Benchmark for Tm5Mg24 (I-43m)

Volume: experiment: 24.27 Å³/atom (diffraction) | calculated: r2SCAN 24.02 Å³/atom